DFT results

Task: estimate the PBEsol result for MgTe (Fm-3m).
Answer: cell volume per atom 25.8 Å³ per atom
In experiments on MgTe (P63mc), the volume is 32.42 Å³/atom (diffraction).

Q: What does r2SCAN give for orthorhombic Ca3SiO (Imma, orthorhombic) (-1% biaxial strain in the (001) plane)?
A: The lowest ω_opt(Γ) (< 0 if imaginary) is 18.77 cm⁻¹.

Q: What does HSE06 give for BaPt3Ag2 (P6/mmm)?
A: The ΔEf is -0.46 eV per atom.

Task: estimate the r2SCAN result for tetragonal WFe2Ni (P4/mmm, tetragonal).
Answer: ΔEf 0.19 eV per atom

Task: estimate the rVV10 result for monoclinic ordered GeS0.5Te1.5 (Cm, monoclinic) (on the lattice of Si2STe3) (remark: without LO-TO splitting).
Answer: highest Γ-point phonon frequency 348 cm⁻¹

Q: What does PBEsol give for cubic Cs2NaMoF6 (Fm-3m, cubic)?
A: The lowest ω_opt(Γ) (< 0 if imaginary) is 70.34 cm⁻¹.

Q: What does PBEsol give for monoclinic ordered Ba0.5Sr0.5Au2AgZn2 (C2/m, monoclinic) (at 6 GPa)?
A: The lowest ω_opt(Γ) (< 0 if imaginary) is 28.93 cm⁻¹.

Q: What does PBEsol give for tetragonal Ta4CuGa (I422, tetragonal)?
A: The density of states within about 0.2 eV of the Fermi energy is 0.660 states/eV per atom, the G_Hill is 111.1 GPa, the E_VRH is 283.5 GPa, the elastic constant C11 is 324.1 GPa, the elastic constant C12 is 164.1 GPa and the elastic constant C13 is 139.8 GPa.

Task: estimate the HSE06 result for SnSi6C7 (I-4m2).
Answer: calculated minimum direct band gap 1.974 eV

Task: estimate the r2SCAN result for tetragonal RbNaS (P4/nmm, tetragonal) (+0.5% uniaxial strain along [001]).
Answer: calculated minimum direct band gap 3.025 eV

Q: What does PBEsol give for rhombohedral Ti4ZrV3C4 (R3m, rhombohedral)?
A: The cell volume per atom is 12.5 Å³ per atom.

Task: estimate the r2SCAN result for tetragonal Li2CdSnS4 (I-42m, tetragonal) (-1.5% biaxial strain in the (001) plane) (remark: without LO-TO splitting).
Answer: highest Γ-point phonon frequency 374 cm⁻¹

Task: estimate the vdW-DF2 result for chalcopyrite magnesium silicon nitride (I-42d, tetragonal) (+3% biaxial strain in the (001) plane).
Answer: cell volume per atom 11.2 Å³ per atom

Task: estimate the MACE-MPA-0 (machine-learned potential) result for Au9CdIn2 (P-3m1).
Answer: elastic constant C44 12.28 GPa, ν (Hill average) 0.443, longitudinal acoustic velocity (polycrystalline average) 2.864 km/s, polycrystalline transverse sound velocity 0.916 km/s and ΘD (elastic) 116.8 K

Q: What does r2SCAN give for Na4Au2PAs (Amm2)?
A: The mh* (harmonic average over directions) is 0.436 m_0.

Task: estimate the r2SCAN result for tetragonal HfCu3S4 (I-42m, tetragonal).
Answer: volumetric mass density 5.356 g/cm3, average nearest-neighbor distance ⟨dNN⟩ 2.308 Å, a-axis length 5.350 Å, unit-cell parameter c 10.77 Å and average Hf-site bond length (4 nearest neighbors) 2.408 Å

Task: estimate the SCAN result for cubic LiAg2Si (Fm-3m, cubic).
Answer: cell volume per atom 14.8 Å³ per atom

Q: What does PBEsol give for monoclinic Ag10InSn (C2/m, monoclinic)?
A: The cell volume per atom is 17.5 Å³ per atom.

Task: estimate the PBEsol result for orthorhombic NdFeSi3 (Fmm2, orthorhombic) (remark: doubtful).
Answer: magnetic moment 0.62 μB/atom

Q: What does PBEsol give for NaAuC2 (P4/mmm) (remark: without LO-TO splitting)?
A: The highest Γ-point phonon frequency is 2002 cm⁻¹.
When it is measured, the highest zone-centre phonon is 1997 cm⁻¹ (powder, Raman).

Task: estimate the r2SCAN0 result for orthorhombic Sc2SSe2 (Immm, orthorhombic) (+1.5% biaxial strain in the (001) plane).
Answer: calculated minimum direct band gap 3.014 eV

Task: estimate the PBEsol result for rhombohedral ordered Mg0.2Cd0.4Hg0.4Se (R3m, rhombohedral).
Answer: lowest ω_opt(Γ) (< 0 if imaginary) 18.10 cm⁻¹

Task: estimate the rVV10 result for Bi8Te3S9 (Pm).
Answer: CBM effective mass 0.27 m_0

Q: What does r2SCAN+D3(BJ) give for trigonal Sn3Pt2S8Se2 (P3m1, trigonal) (-1% uniaxial strain along [11-20]) (remark: without LO-TO splitting)?
A: The highest Γ-point phonon frequency is 367 cm⁻¹.

Task: estimate the r2SCAN result for rhombohedral Pt2Cu3 (R-3m, rhombohedral) (-2.4% biaxial strain in the (0001) plane).
Answer: cell volume per atom 12.9 Å³ per atom

Q: What does PBEsol give for tetragonal Ti4Cr (I4/m, tetragonal)?
A: The lowest ω_opt(Γ) (< 0 if imaginary) is 64.95 cm⁻¹.

Q: What does GW (G0W0 from r2SCAN) give for monoclinic BaPtAs2O8 (C2/m, monoclinic)?
A: The calculated minimum direct band gap is 3.974 eV.

Task: estimate the Stillinger-Weber (force field) result for Zn7S2Se2Te3 (R3m).
Answer: elastic constant C44 28.28 GPa, ν (Hill average) 0.324, longitudinal acoustic velocity (polycrystalline average) 5.140 km/s, polycrystalline transverse sound velocity 2.621 km/s and ΘD (elastic) 301.1 K

Task: estimate the HSE06+BSE result for tetragonal barium zirconate (BaZrO3) (I4/mcm, tetragonal).
Answer: refractive index at 589 nm including excitonic effects 2.236

Q: What does r2SCAN give for cubic TaRhGe (F-43m, cubic)?
A: The cell volume per atom is 17.5 Å³ per atom.

Task: estimate the r2SCAN result for orthorhombic ordered BaMgSe0.5S1.5 (Pmm2, orthorhombic) (+2% uniaxial strain along [001], other dimensions held).
Answer: lowest ω_opt(Γ) (< 0 if imaginary) 47.67 cm⁻¹, relative permittivity εr (electronic contribution, averaged over directions) 4.679 and zero-frequency electronic refractive index (directional average) 2.163

Task: estimate the PET-MAD-S 1.6 (machine-learned potential) result for rhombohedral ordered Mg0.6Hg0.4Te (R3m, rhombohedral) (remark: without LO-TO splitting).
Answer: highest Γ-point phonon frequency 278 cm⁻¹